Simulation summary

Q: What does mBEEF give for ScPtGa in P-6m2?
A: The electronic density of states near the Fermi level (within about 0.2 eV) is 0.573 states/eV per atom and the avg. Fermi velocity vF is 4.591 10⁵ m/s.

Q: What does DFT-r2SCAN give for SnPb2CGe2 in I-4m2 (+5.4% shear strain between [001] and [110])?
A: The electronic density of states near the Fermi level (within about 0.2 eV) is 0.239 states/eV per atom, the strain energy per atom is 8.683 meV/atom and the shear stress is 1.943 GPa.

Task: estimate the rMS-RPBEl result for Ta4NiAl in I422.
Answer: electronic density of states near the Fermi level (within about 0.2 eV) 0.949 states/eV per atom

Task: estimate the DFT-PBEsol result for B20 MnGe.
Answer: electronic density of states near the Fermi level (within about 0.2 eV) 0.690 states/eV per atom, near-EF spin polarization 9.91 % and maximum spin magnetic moment on a single atom 1.969 μ_B
As measured, it has an ordered moment of 1.83 μB (B20 cubic, for Mn, 10 K, neutron powder diffraction).

Q: What does r²SCAN+SOC give for GaHf2C in R-3m (ε_[11-20] = -1.5%, uniaxial)?
A: The electronic density of states near the Fermi level (within about 0.2 eV) is 0.260 states/eV per atom and the avg. Fermi velocity vF is 6.642 10⁵ m/s.

Q: What does GAM give for SnV2 in I4/mmm (+1% biaxial strain parallel to (100))?
A: The electronic density of states near the Fermi level (within about 0.2 eV) is 0.717 states/eV per atom, the avg. Fermi velocity vF is 3.248 10⁵ m/s, the strain energy per atom is 2.099 meV/atom and the average of the two in-plane principal stresses (tension taken as positive) is 2.577 GPa.

Task: estimate the DFT-r2SCAN result for In6Ni in P4/mmm.
Answer: electronic density of states near the Fermi level (within about 0.2 eV) 0.467 states/eV per atom

Q: What does DFT-PBEsol give for AlCuAgSc in F-43m?
A: The electronic density of states near the Fermi level (within about 0.2 eV) is 0.404 states/eV per atom, the avg. Fermi velocity vF is 5.726 10⁵ m/s, the shear modulus (VRH average) is 37.85 GPa, the Hill Young's modulus EH is 102.1 GPa, the C11 is 139.0 GPa and the C12 is 99.37 GPa.

Task: estimate the DFT (LDA) result for In2Zn2CoPdTi2 in P-4m2.
Answer: electronic density of states near the Fermi level (within about 0.2 eV) 0.362 states/eV per atom

Task: estimate the LAK result for AgTi2 in I4/mmm.
Answer: electronic density of states near the Fermi level (within about 0.2 eV) 0.605 states/eV per atom and avg. Fermi velocity vF 3.746 10⁵ m/s

Task: estimate the vdW-DF-cx result for SrSiP in P4/nmm.
Answer: electronic density of states near the Fermi level (within about 0.2 eV) 0.294 states/eV per atom

Task: estimate the SCAN result for SrAgGaN in P4/nmm (on the lattice of SrCuGaN) (remark: doubtful).
Answer: electronic density of states near the Fermi level (within about 0.2 eV) 0.215 states/eV per atom

Task: estimate the DFT-HSE06 result for RuHf3 in Immm.
Answer: electronic density of states near the Fermi level (within about 0.2 eV) 0.602 states/eV per atom and avg. Fermi velocity vF 3.744 10⁵ m/s

Q: What does N12 give for Sn2Rh in Fm-3m (+1% biaxial strain parallel to (001))?
A: The electronic density of states near the Fermi level (within about 0.2 eV) is 0.392 states/eV per atom, the avg. Fermi velocity vF is 8.258 10⁵ m/s, the strain energy per atom is 1.825 meV/atom and the average of the two in-plane principal stresses (tension taken as positive) is 1.528 GPa.

Q: What does DFT-PBEsol give for AgNi4Sb in C2/m?
A: The electronic density of states near the Fermi level (within about 0.2 eV) is 0.849 states/eV per atom.

Q: What does WC give for PdIrZr6 in I4/mmm?
A: The electronic density of states near the Fermi level (within about 0.2 eV) is 0.917 states/eV per atom.

Task: estimate the DFT (LDA) result for ordered W0.5Mo0.5 in Cmmm.
Answer: electronic density of states near the Fermi level (within about 0.2 eV) 0.557 states/eV per atom and avg. Fermi velocity vF 7.822 10⁵ m/s

Task: estimate the WC result for GaAuCaBa in R3m (fixed BaCaIrGa cell).
Answer: electronic density of states near the Fermi level (within about 0.2 eV) 0.844 states/eV per atom

Q: What does r²SCAN+D3(BJ) give for PtRbH2 in Cmcm (remark: doubtful: the k-mesh, or the interpolation on it, may be too coarse)?
A: The electronic density of states near the Fermi level (within about 0.2 eV) is 0.108 states/eV per atom.

Q: What does DFT (LDA) give for In4AsP2Te in Cmmm?
A: The electronic density of states near the Fermi level (within about 0.2 eV) is 0.443 states/eV per atom.

Task: estimate the SCAN result for WCu3 in Pm-3m.
Answer: electronic density of states near the Fermi level (within about 0.2 eV) 1.087 states/eV per atom, avg. Fermi velocity vF 2.408 10⁵ m/s, near-EF spin polarization -49.92 % and maximum spin magnetic moment on a single atom 0.785 μ_B

Q: What does r²SCAN-L give for NiTe in R-3m (ε_[1-100] = +2%, uniaxial)?
A: The electronic density of states near the Fermi level (within about 0.2 eV) is 0.705 states/eV per atom and the avg. Fermi velocity vF is 4.829 10⁵ m/s.

Task: estimate the LAK result for CuPdLa2Ge2 in P-6m2.
Answer: electronic density of states near the Fermi level (within about 0.2 eV) 0.472 states/eV per atom

Task: estimate the DFT-PBEsol result for NiAg in R-3m.
Answer: electronic density of states near the Fermi level (within about 0.2 eV) 1.136 states/eV per atom, avg. Fermi velocity vF 2.612 10⁵ m/s, near-EF spin polarization -67.33 %, shear modulus (VRH average) 50.71 GPa, Hill Young's modulus EH 137.1 GPa and C11 250.0 GPa

Task: estimate the DFT (LDA) result for InZr3 in P63/mmc.
Answer: electronic density of states near the Fermi level (within about 0.2 eV) 0.947 states/eV per atom

Q: What does DFT-PBEsol give for Al2PtIr2FeTi2 in P-4m2?
A: The electronic density of states near the Fermi level (within about 0.2 eV) is 0.319 states/eV per atom, the near-EF spin polarization is -8.17 %, the shear modulus (VRH average) is 115.6 GPa, the Hill Young's modulus EH is 297.0 GPa, the C11 is 354.6 GPa and the C12 is 167.8 GPa.

Q: What does DFT-PBEsol give for NiCoZrHf in Amm2?
A: The electronic density of states near the Fermi level (within about 0.2 eV) is 0.790 states/eV per atom and the avg. Fermi velocity vF is 3.054 10⁵ m/s.

Task: estimate the r²SCAN+SOC result for rhombohedral Sb ((10-10) plane strained biaxially by +3%, remaining dimensions unchanged).
Answer: electronic density of states near the Fermi level (within about 0.2 eV) 0.067 states/eV per atom

Task: estimate the DFT (LDA) result for V5RhAl2 in P-4m2.
Answer: electronic density of states near the Fermi level (within about 0.2 eV) 0.813 states/eV per atom

Q: What does DFT-PBEsol give for GaAg5Sr in I-4m2?
A: The electronic density of states near the Fermi level (within about 0.2 eV) is 0.358 states/eV per atom, the shear modulus (VRH average) is 20.58 GPa, the Hill Young's modulus EH is 56.85 GPa, the C11 is 100.3 GPa, the C12 is 78.55 GPa and the C13 is 53.62 GPa.

Task: estimate the HSE12s result for NiFe2Mn in I4/mmm (remark: doubtful: the run may have ended in a false, metastable or unconverged electronic or spin state).
Answer: electronic density of states near the Fermi level (within about 0.2 eV) 0.484 states/eV per atom and near-EF spin polarization -51.97 %

Q: What does DFT (LDA) give for WTi in Cmmm?
A: The electronic density of states near the Fermi level (within about 0.2 eV) is 1.309 states/eV per atom, the avg. Fermi velocity vF is 4.327 10⁵ m/s, the Drude plasma energy ħω_p averaged over directions is 7.292 eV and the bulk resistivity × MFP, directional mean is 4.887 10⁻¹⁶ Ω m².